First-principles data

Formula; Symmetry; Case; Method; Result; measured
tetragonal KN3; I4/mcm; temperature: 300, bands: hse06, carriers: holes, doping: 19; r²SCAN's bands fitted to HSE06's (with spin-orbit coupling); band gap of the bands used, in HSE06 with spin-orbit coupling 5.52 eV; -
AgNO3; P-421m; -; r²SCAN+rVV10; "density 4.93 g/cm³; cohesive energy 3.61 eV/atom"; AgNO3 (orthorhombic, Pbca): density 4352 kg/m³ (293 K)
MnBaGe; P4/nmm; -; r²SCAN+rVV10; volume 26.2 Å³/atom; volume 26.93 Å³/atom (diffraction)
BeNH; P4/nmm; -; HSE; calculated band gap 4.66 eV; -
Na4CuAuAs2; Pmma; -; HSE; calculated least direct gap 0.84 eV; -
Be2Cs2O3; P21/c; -; r²SCAN+rVV10; net moment 0.00 μB/atom; -
GaMgCl3; Pnma; -; r²SCAN; energy of formation -1.60 eV/atom; -
Li4Na5NS3; P-43m; -; r²SCAN; net moment 0.00 μB/atom; -
TeO2; P21/c; -; r²SCAN, of the electrons alone, at long wavelengths; "birefringence 0.341; refractive index 2.189"; "TeO2 (phase not stated): refractive index 2.35 (visible); TeO2 (tellurite, Pbca): size of the birefringence 0.35 (single crystal, at 671 nm)"
Ti2Na2As2N; I4/mmm; -; r²SCAN+rVV10; energy of formation -1.09 eV/atom; -
CdK2Cl2F2; I4/mmm; -; r²SCAN; volume 22.1 Å³/atom; -
GePBr7; R3; -; HSE; calculated band gap 2.12 eV; -